Simulation summary

We ran DFT-r2SCAN on wurtzite-stannite Cu₂ZnSiS₄ and found that its formation energy is -0.7 eV per atom. When B2 TiOs in Pm-3m is calculated with AM05, the volume is 14 Å³ per atom. In experiments on it, the volume is 14.61 Å³/atom (diffraction). We ran HSEsol on Ir₂S₃ in Pbcn and found that its volume is 15 Å³ per atom. We ran vdW-DF2 on Cs₂CrO₄ in Pnma and found that its volume is 23 Å³ per atom. Measurements on it find a volume of 20.71 Å³/atom (diffraction). When alpha-Sn is calculated with rVV10, the bulk modulus is 35 GPa. As measured, Sn (Fd-3m) has a bulk modulus of 43 GPa (diamond cubic (alpha)). We ran G0W0 from HSE06 on ZrGeTe₄ in Cmc2₁ (on the r2SCAN+rVV10 structure) and found that its theoretical band gap is 0.9 eV. Measurements on it find a band gap of 0.5 eV (photoresponse onset). When Rb₃Ta₂AsS₁₁ in Cc is calculated with DFT-HSE06, the lattice constant a is 14.647 Å, the lattice constant b is 13.369 Å, the lattice constant c is 9.864 Å and the cell angle β is 97.94 degrees. We ran B3LYP on tetragonal rutile SnO₂ and found that its theoretical band gap is 2.8 eV. In the lab, it shows a band gap of 3.6 eV (bulk). We ran HSE06+D3 on FeCr₂O₄ in Fd-3m (remark: D3 may have made this false) and found that its lattice constant a is 8.312 Å. Measurements on it find a = 8.361 Å (spinel). We ran PBE+D3 on NaBrO₃ in P2₁3 and found that its longitudinal speed of sound is 4.05 km/s, its transverse speed of sound is 2.33 km/s and its Debye temperature is 311 K. When it is measured, the longitudinal speed of sound is 3.945 km/s (cubic, single crystal, 300 K, Hill average of single-crystal constants, adiabatic, ultrasonic pulse), the transverse speed of sound is 2.236 km/s (cubic, single crystal, 300 K, Hill average of single-crystal constants, adiabatic, ultrasonic pulse) and the Debye temperature is 247 K. We ran r2SCAN+D4 on TlGaTe2 in I4/mcm and found that its longitudinal speed of sound is 2.60 km/s, its transverse speed of sound is 1.50 km/s and its Debye temperature is 156 K. In the lab, it shows a Debye temperature of 155 K (TlSe type). We ran DFT-PBEsol on rock-salt VO and found that its formation energy is -1.7 eV per atom. Measurements on VO (Fm-3m) find a formation enthalpy of -418.4 kJ/mol (298 K). We ran BEEF-vdW on SbSeI in Pnma and found that its lattice constant a is 9.267 Å, its lattice constant b is 4.229 Å and its lattice constant c is 11.218 Å. Experiment gives it a = 8.698, b = 4.127, c = 10.412 Å (diffraction, on the paper's own axes). When A15 V₃Ga is calculated with DFT (LDA), the formation energy is -0.2 eV per atom. When rock-salt BaO in Fm-3m is calculated with DFT (LDA), the highest phonon at Γ with LO-TO splitting is 405 cm⁻¹ and the LO phonon at Γ is 405 cm⁻¹. In experiments on it, the zone-centre LO phonon is 425 cm⁻¹ (cubic). We ran rVV10 on mullite-type Bi₂Ga₄O₉ and found that its lattice constant a is 8.010 Å, its lattice constant b is 8.484 Å and its lattice constant c is 6.022 Å. Experiment gives it a = 7.848, b = 8.23, c = 5.875 Å (293 K, diffraction, on the paper's own axes). We ran DFT-PBEsol on MnP-type NiSi in Pnma and found that its volume is 12 Å³ per atom. In the lab, it shows a volume of 12.10 Å³/atom (diffraction). We ran DFT-r2SCAN on NdB₆ in Pm-3m and found that its formation energy is -0.5 eV per atom. As measured, it has a formation enthalpy of -0.484 eV per atom (at 298 K). We ran DFT-r2SCAN on LiMgPO4 in Pnma (on the r2SCAN+D4 structure) (remark: of the electrons alone, at long wavelengths) and found that its refractive index is 1.61 and its birefringence is 0.0185. We ran DFT-HSE06 on zircon-type HoPO₄ and found that its volume is 12 Å³ per atom. Experiment gives HoPO4 (I41/amd) a volume of 11.86 Å³/atom (diffraction). When V4O7 in P-1 is calculated with vdW-DF3-opt2, the net magnetic moment is 0.5 μB per atom. When K₂O₂ in Cmce is calculated with RPBE, the volume is 21 Å³ per atom. In experiments on K2O2 (Cmce), the volume is 19.10 Å³/atom (diffraction). We ran r2SCAN+D3 on alpha-Cs3Sb2Cl9 in P321 and found that its theoretical least direct gap is 2.59 eV. In the lab, Cs3Sb2Cl9 (orthorhombic beta phase, Pnma) shows an optical gap of 2.86 eV (UV-vis absorption). We ran revPBE on α-LiZnPO₄ and found that its lattice constant a is 17.682 Å, its lattice constant b is 10.001 Å, its lattice constant c is 17.592 Å and its cell angle β is 110.94 degrees.